{"compound": "B2 CoAl", "system": "under +2.4% shear between [110] and [001]", "method": "r2SCAN", "lowest optical phonon at the zone centre (negative if imaginary) [cm⁻¹]": 331.1}
{"compound": "rhombohedral K3ScCl6", "space_group": "#148", "method": "LDA", "lowest optical phonon at the zone centre (negative if imaginary) [cm⁻¹]": 61.00}
{"compound": "Sc4AlN5", "space_group": "I4/m", "method": "r2SCAN", "lowest optical phonon at the zone centre (negative if imaginary) [cm⁻¹]": -86.11}
{"compound": "Zr2Ag3", "space_group": "P4/nmm", "method": "r2SCAN", "lowest optical phonon at the zone centre (negative if imaginary) [cm⁻¹]": 54.12}
{"compound": "hexagonal Ta2Ti2VN5", "space_group": "#187", "method": "r2SCAN", "density of states within about 0.2 eV of the Fermi level [states/eV per atom]": 0.497}
{"compound": "CsCuSe", "space_group": "Cmcm", "system": "-1.2% uniaxial strain along [100]", "method": "PBEsol", "remark": "without LO-TO splitting", "highest zone-center phonon [cm-1]": 338}
{"compound": "Heusler MnPd2In", "system": "under 2.5 GPa", "method": "LDA", "magnetic moment [μB/atom]": 1.00}
{"compound": "trigonal TePI", "space_group": "#156", "method": "HSE06+D3", "volume [Å³/atom]": 29.3}
{"compound": "Ca4PbTe5", "space_group": "I4/mmm", "method": "rMS-RPBEl", "calculated band gap [eV]": 1.30}
{"compound": "Al2Co3RhNi2", "space_group": "Fmmm", "method": "AM05+SOC", "density of states within about 0.4 eV of the Fermi level [states/eV per atom]": 1.257, "largest spin moment on one atom [μB]": 1.388, "largest orbital moment on one atom, in size [μB]": 0.087}
{"compound": "rhombohedral CsIO3", "space_group": "#160", "method": "HSE06", "calculated band gap [eV]": 4.55, "experiment": "band gap = 4.2 eV (powder)"}
{"compound": "trigonal TiSnS2Se2", "space_group": "#164", "system": "constrained to the TiPtS2Se2 lattice", "method": "r2SCAN+D3(BJ)", "remark": "doubtful: the gap is so narrow that the bands may be crossed or inverted", "calculated smallest direct gap [eV]": 0.258}